Computed values

potassium chromium disulfide (R3̄m)
functional: DFT (PBE)
V/N: 21 Å3/atom
experiment: volume = 19.99 Å³/atom (diffraction)